SCAN predicts that a (110)-oriented GaNaO₂ surface [I4̄2d, No. 122] (3.7 Å thick layer) has an E_vac − E_VBM of 5.63 eV. PBEsol gives C₄Hf₆N₃Ti [R3m, No. 160] a density of states within about 0.4 eV of the Fermi energy of 0.223 states/eV per atom. LDA gives a 2D sheet of 2H-Te₂W (4 layers thick) an E_vac − E_CBM of 3.98 eV. PBEsol gives NbPd₃ [Pmmn, No. 59] a volume per atom of 15.0 Å^3/atom. Experimentally, NbPd3 (I4/mmm) has a volume of 15.01 Å³/atom (diffraction). r2SCAN predicts that Y3Al2 [P4/mbm] has a density of states within about 0.4 eV of the Fermi energy of 1.046 states/eV per atom. HSE06 gives Se substituting for Sb in InGaPSb [P3m1] (1 in 9) a computed largest eigenvalue gap in the neighborhood of the Fermi level of 0.630 eV and a computed energy separation between the highest filled and lowest empty states of 0.000 eV. r2SCAN predicts that Ti incorporated on the Nb sublattice in Mg₃Nb₆O₁₁ [P3̄m1, No. 164] (1-in-12 replacement) has a net spin magnetization integrated over the cell of 1 μB and a maximum site-projected spin moment of 0.228 μB. HSE06 predicts that Cd incorporated on the Ga sublattice in GaNbZr [I4/mmm, No. 139] (1-in-10 replacement) has a density of states within about 0.4 eV of the Fermi energy of 0.636 states/eV per atom. r²SCAN+D3(BJ) gives a (110)-oriented BaO₃Sn₂ surface [C2/c, No. 15] (5.0 Å thick layer) a surface energy per unit area of 0.35 J m⁻². r2SCAN gives ZnAlGaSe4 [Imma] a bulk modulus K of 75 GPa. r2SCAN predicts that a neutral Cr-on-Mn antisite in CeCr4Mn3O12 [Im-3] (40-atom cell, from the pure elements) (remark: not the ground state; doubtful: it includes the strain energy of another functional's geometry) has a ΔE_f of 0.25 eV. r²SCAN+rVV10 gives Br₂Cl₄K₂Mn [I4/mmm, No. 139] a maximum site-projected spin moment of 3.059 μB.